α-LiN3: calculated and measured properties

Formation energy: measured: 2.6 kcal/mol, or 0.0282 eV/atom (formation enthalpy, 298 K); 10.8 kJ/mol, or 0.028 eV/atom (formation enthalpy, 298 K); 10.79 kJ/mol, or 0.02797 eV/atom (formation enthalpy, thermochemical measurement); 11 kJ/mol, or 0.0285 eV/atom (formation enthalpy) | calculated: PET-OMat-S (machine-learned potential) -0.235 eV/atom; DFT-PBEsol -0.202 eV/atom; DFT-PBE -0.104 eV/atom; DFT-HSE06 -0.043 eV/atom; r2SCAN+rVV10 -0.214 eV/atom; DFT-r2SCAN -0.17 eV/atom
Highest zone-center phonon (calculated without LO-TO splitting): measured: 2092 cm⁻¹ (infrared-active asymmetric azide stretch) | calculated: DFT-HSE06 2253 cm⁻¹
Density: measured: 1.83 g/cm³ (monoclinic); 1.8 g/cm³; 1.84 g/cm³ (monoclinic) | calculated: DFT-PBE 1.78 g/cm³; DFT-r2SCAN 1.85 g/cm³; DFT-HSE06 1.84 g/cm³